Calculated properties

PBE run on ScInN2 (P3m1, #156) finished: bulk modulus K = 130 GPa
LAK run on rutile-type SiO2(100) surface, t_film = 6.3 Å finished: calculated minimum direct band gap = 5.659 eV; vs observed: bulk SiO2 (P42/mnm): optical gap = 8.75 eV (single crystal, 290 K, optical absorption threshold)
r2SCAN run on cubic BAs (F-43m), (110) surface, 20.4 Å film finished: E_surf = 1.60 J m-2
r2SCAN run on FeCoNi6 (P4/mmm, #123), neutral Co-on-Ni antisite (next to 4 Fe and 8 Ni), supercell size: 32 atoms, reference: pure elements (remark: doubtful: it includes the strain energy of another functional's geometry) finished: defect formation energy = -0.01 eV
PBE run on Al3As2Sb(100) surface (I-4m2, #119), t_film = 6.3 Å finished: average distance from each atom to its closest neighbor = 2.516 Å, vertical distance between the film's topmost and bottommost nuclei = 4.917 Å, closest atom–atom distance = 2.476 Å
PBEsol run on WMoN2 (P63/mmc, #194), neutral W vacancy, supercell of 32 atoms finished: DOS near EF (about ±0.4 eV) = 0.344 states/eV per atom
r2SCAN+D3(BJ) run on Ga3As2Sb(100) surface (I-4m2, #119), t_film = 8.2 Å finished: ionization potential (IP) = 4.86 eV
LDA run on Ir4C (Pm-3m, #221) finished: volume = 12.8 Å³/atom
WC run on GaAl5P3As3 (P3m1, #156), Zn-on-Al substitution (site 3 of 5), 1/20 substitution (remark: doubtful) finished: M_tot per cell = 0.319 μ_B, largest local magnetic moment (spin contribution) = 0.029 μ_B
PBEsol run on TiSSe, 2D slab (remark: doubtful) finished: electron affinity (EA) = 5.81 eV
rev-vdW-DF2 run on Ga4Se3S (Cm, #8), 2D slab, 1-layer-thick film (remark: doubtful) finished: ionization potential (IP) = 6.07 eV
PBEsol run on Sr2AlTaO6 (P4/mcc) finished: electron band mass = 0.83 m₀
PBEsol0 run on willemite-II Si3N4, C-on-N substitution, 1/16 substitution finished: calculated ε(lowest unoccupied) − ε(highest occupied) = 3.067 eV, M_tot per cell = 1 μ_B, largest local magnetic moment (spin contribution) = 0.377 μ_B
r2SCAN run on PdNiGaAs (Pmn21), (100) surface, 7.0 Å film finished: average distance from each atom to its closest neighbor = 2.361 Å, vertical distance between the film's topmost and bottommost nuclei = 5.457 Å, closest atom–atom distance = 2.261 Å
rVV10 run on orthorhombic PdSe2, neutral Pd-on-Se antisite, supercell of 24 atoms finished: mean outward displacement of first-shell atoms from the defect site = 0.034 Å, largest displacement of a host atom = 0.159 Å
r2SCAN run on VSe2 (P-3m1, #164), 2D slab, layer count 4 (remark: not the ground state) finished: net magnetic moment μ = 0.34 μ_B/atom
PBE run on CrPS4, sheet finished: ionization potential (IP) = 5.74 eV
r2SCAN run on BN (P-6m2), sheet, 3 layers finished: calculated electronic band gap = 4.97 eV; vs observed: BN (P-6m2): optical gap = 6.15 eV (nanostructure, 1 layer, 4 K, deep-UV reflectance contrast)
LDA run on TiNi2Al3(10-10) surface (P-3m1, #164), t_film = 4.8 Å finished: calculated electronic band gap = 0.00 eV
PBEsol run on MgZnSe2 (R-3m), (10-10) surface, 6.6 Å film finished: electron affinity (EA) = 4.60 eV
PBE run on SiSn (Imm2), (100) surface, 8.4 Å film, hydrogen-capped (remark: doubtful: it includes the strain energy of another functional's geometry) finished: excess energy per unit surface area vs. the bulk and free H2 molecules = 0.188 J m-2
PBE run on 2H-SiC, neutral Si-on-C antisite, supercell of 36 atoms finished: mean outward displacement of first-shell atoms from the defect site = 0.252 Å, largest displacement of a host atom = 0.269 Å
PBEsol run on La2Y2Sc3AlO12 (P-4, #81) (remark: doubtful) finished: mh* (harmonic average over directions) = 1.006 m₀
PBEsol run on LaBi2 (Cmce, #64) finished: lattice parameter a = 6.554 Å, cell parameter along the b axis = 6.454 Å, unit-cell edge length c = 18.05 Å, D_calc = 9.690 g/cm3, average distance from each atom to its closest neighbor = 3.194 Å, closest atom–atom distance = 3.086 Å
r2SCAN+D3(BJ) run on In(10-11) surface (R-3m, #166), t_film = 11.5 Å (remark: doubtful) finished: DOS near EF (about ±0.2 eV) = 0.585 states/eV per atom
LDA run on Hf3W3C5N (P31m, #157) finished: E_form = -0.40 eV per atom
PBEsol run on HfZr2GeO8 (P2/m, #10) finished: calculated electronic band gap = 2.26 eV
LDA run on SnGe3(11-20) surface (P3m1, #156), slab thickness 8.3 Å, H-passivated finished: electron affinity (EA) = 3.50 eV
PBE+D3(BJ) run on Bi5SbTe6 (P3m1, #156), neutral Te vacancy (site 2 of 6), supercell size: 36 atoms, reference: pure elements finished: defect formation energy = 1.62 eV
PET-OMAD-S (machine-learned potential) run on HfZr4N5 (Immm) finished: volume = 11.7 Å³/atom
PW91 run on orthorhombic NiGe (Pnma), (100) surface, 5.3 Å film finished: workfunction = 4.50 eV
LDA run on AlAs, (110)-oriented slab, ~12 Å thick, outermost As replaced by Sb finished: electron affinity (EA) = 4.48 eV